| compound | symmetry | system | functional | remark | result | measured |
|---|---|---|---|---|---|---|
| Ti2MoN3 | P-3m1 | - | DFT (PBEsol) | - | lattice constant a 2.955 Å; lattice constant c 7.493 Å; density 6.847 g/cm³; mean distance to the nearest neighbour 2.103 Å; shortest distance from N to its first shell of neighbours 2.086 Å; longest distance from N to its first shell of neighbours 2.160 Å | - |
| tetragonal BaTiO3 | P4mm | -2.4% uniaxial strain along [110] | rigid-ion Morse (force field) | doubtful | energy relative to the unstrained cell 5.678 meV/atom; uniaxial stress, positive in tension -6.023 GPa | - |
| monoclinic TiSnTe₄ | P2/m, #10 | - | optB88-vdW | without LO-TO splitting | highest zone-center phonon 220 cm-1 | - |
| cubic In₃GaAs₄ | P4̄3m, #215 | on the lattice of In3GaP4 | HSE06 hybrid DFT | - | calculated band gap 1.35 eV | unstrained In3GaAs4 (alloy, F-43m): band gap = 0.57 eV (13 K, photoluminescence) |
| tetragonal Co₂CuAl₂ | I4/mmm, #139 | - | DFT (PBE) | doubtful | magnetic moment 0.46 μB/atom | - |
| rhombohedral MgZnSn₂O₆ | R3, #146 | +1% biaxial strain in the (0001) plane | PET-OMat-S (machine-learned potential) | - | volume 12.0 Å³/atom | - |
| orthorhombic BeZn₂Se₃ | Immm, #71 | - | DFT (PBE) | doubtful: it includes the strain energy of another functional's geometry | formation energy -0.31 eV/atom | - |
| orthorhombic CoRh₂Ni₃Al₆ | Pmm2, #25 | - | DFT (PBEsol) | - | magnetic moment 0.04 μB/atom | - |